Simulation summary

| Crystal | Space group | System | Method | Remark | Result | measured |
|---|---|---|---|---|---|---|
| monoclinic hafnium zirconium titanium nitride HfZr2Ti3N6 | Cm | - | r²SCAN | - | density of states N(E) averaged over approximately E_F ± 0.4 eV 0.365 states/eV per atom | - |
| GeO2 | - | 2D slab | PBE | - | average in-plane Young's modulus of the sheet 53.14 N/m | - |
| orthorhombic CsCaBr2I | Pmma | - | PBE | - | volume per atom 41.7 Å³ per atom | - |
| NaVO2 | C2/m | +1.6% biaxial strain in the (100) plane | PET-OMat-S (machine-learned potential) | - | strain energy per atom 2.896 meV/atom; average in-plane normal stress (+ tensile, − compressive) 2.686 GPa | - |
| K2SeBr6 | Fm-3m | +1% biaxial strain in the (001) plane, other dimensions held | PBE0@PBE | - | calculated VBM–CBM gap 3.12 eV | - |
| CuZnO2 | P4/nmm | - | rev-vdW-DF2 | - | volume per atom 12.3 Å³ per atom | - |
| orthorhombic Ag-Cu-Sn compound Ag3Cu3Sn2 | Pmm2 | - | PBEsol | - | lattice parameter a 4.485 angstrom; lattice parameter b 5.804 angstrom; cell length c 4.958 angstrom; ρ_calc 9.669 g/cm3; mean nearest-neighbour distance 2.730 angstrom; shortest center-to-vertex distance in the Ag coordination polyhedron 2.720 angstrom | - |
| Ruddlesden–Popper K2NiF4 | - | - | LAK | - | calculated VBM–CBM gap 3.75 eV | - |
| rhombohedral indium gallium aluminum nitride InGa3Al2N6 | R3 | biaxially strained by -3% in the (0001) plane | PBEsol | - | lattice parameter a 5.405 angstrom; cell length c 15.87 angstrom; ρ_calc 5.734 g/cm3; mean nearest-neighbour distance 1.902 angstrom; shortest center-to-vertex distance in the Ga coordination polyhedron 1.905 angstrom; maximum first-shell Ga–neighbour separation r_max 1.948 angstrom | - |
| orthorhombic potassium copper vanadium selenide KCu2VSe4 | Ama2 | ε_biax = -3% in the (100) plane, all other strains zero | PBE | - | calculated E_g (direct) 0.891 eV | - |
| BiTeCl | P63mc | - | LDA | - | calculated VBM–CBM gap 0.96 eV | band gap = 0.77 eV (an absorption edge that doping may raise slightly, at 5 K, by infrared transmission, on thin flakes) |
| tetragonal titanium tantalum niobium nitride TiTaNb5N7 | I4mm | at 8 gigapascals | r2SCAN+rVV10 | - | density of states N(E) averaged over approximately E_F ± 0.4 eV 0.405 states/eV per atom | - |
| Hg3ZnSe2TeS | Pm | +1% biaxial strain in the (001) plane | AM05 | - | calculated VBM–CBM gap 0.00 eV | - |
| A15 Cr3Ir | - | - | r²SCAN | - | density of states N(E) averaged over approximately E_F ± 0.2 eV 1.431 states/eV per atom | - |
| NaCl-type LiBr | - | [001], [110] shear strain component = +1.8% | HSE06@PBE | - | calculated E_g (direct) 5.958 eV | unstrained LiBr (Fm-3m): band gap = 7.6 eV |
| SnHfSSe3 | - | 2D slab | r²SCAN | - | EA 6.15 eV | - |
| tetragonal Cu2SnPAs | P4mm | - | LDA | doubtful: it includes the strain energy of another functional's geometry | formation energy 0.15 eV atom⁻¹ | - |
| monoclinic Mn-Fe-Pt-Pd compound MnFe4Pt2Pd3 | Pm | - | PET-OMat-S (machine-learned potential) | - | volume per atom 14.1 Å³ per atom | - |
| trigonal titanium tin sulfide TiSnS4 | P3m1 | - | PBE+D3(BJ) | - | volume per atom 20.6 Å³ per atom | - |
| HfTiN2 | P-6m2 | - | PBE | doubtful | average band velocity magnitude at E_F 4.036 10⁵ m/s | - |
| orthorhombic LaTaO4 | - | biaxially strained by +1% in the (001) plane | LDA | - | effective mass of electrons 1.06 m₀ | - |
| trigonal BaGaGeH | P3m1 | - | PBE | doubtful: the gap is so narrow that the bands may be crossed or inverted | calculated E_g (direct) 0.052 eV | - |
| hexagonal tungsten molybdenum sulfide WMoS4 | P-6m2 | - | optB88-vdW | - | calculated E_g (direct) 1.451 eV | WMoS4 (alloy, P63/mmc): smallest direct gap = 1.85 eV (photoluminescence) |
| hexagonal niobium tungsten sulfide NbWS4 | P-6m2 | +2% uniaxial strain parallel to [11-20] | PBE+D3(BJ) | - | lattice parameter a 3.226 angstrom; cell length c 11.97 angstrom; ρ_calc 6.151 g/cm3; mean nearest-neighbour distance 2.430 angstrom; shortest center-to-vertex distance in the Nb coordination polyhedron 2.446 angstrom; maximum first-shell Nb–neighbour separation r_max 2.458 angstrom | - |